DFT results

PBEsol run on Sc2Nb2Fe2SiGe3 in Cm, +0.75% biaxial strain in the (100) plane finished: average volume per atom = 15.7 Å3/atom
LDA run on beta′-TaRu, under uniaxial strain of +1.5% in the [001] direction finished: average volume per atom = 15.2 Å3/atom [experimental value: unstrained TaRu (P4/mmm): volume = 15.37 Å³/atom (diffraction)]
r2SCAN run on NbVN2 in Fdd2 finished: average volume per atom = 9.8 Å3/atom
SOGGA run on trigonal Zr2PdAg3Al2 in P3m1, #156 finished: average volume per atom = 17.6 Å3/atom